Crystal & Symmetry & System & Method & Result & observed \\
\hline
TiPt₃S₆Se₂ & P3m1 & +2.4% (0001) biaxial strain & PBE+D3(BJ) & lattice constant a 3.666 Å; unit cell dimension c 19.38 Å; mass per unit volume 7.240 g/cm3; average nearest-neighbor distance 2.447 Å; shortest bond length from Se to its first coordination sphere 2.486 Å; longest Se–neighbour distance in the first coordination sphere 2.492 Å & - \\
wurtzite AlP & P63mc & - & HSE06@PBE & calculated band gap 2.68 eV & AlP (F-43m): band gap = 2.45 eV (300 K, indirect absorption edge) \\
HfV₂GeO₈ & P4̄m2 & - & DFT (PBEsol) & DOS near EF (about ±0.4 eV) 0.315 states/eV per atom; spin polarization around the Fermi energy 91.64 %; largest atomic spin magnetic moment 0.988 μ_B & - \\
ZrTaC₂ & Imma & - & DFT (PBEsol) & DOS near EF (about ±0.4 eV) 0.273 states/eV per atom; energy per atom referenced to the R3̄m atomic arrangement 18.89 meV/atom & - \\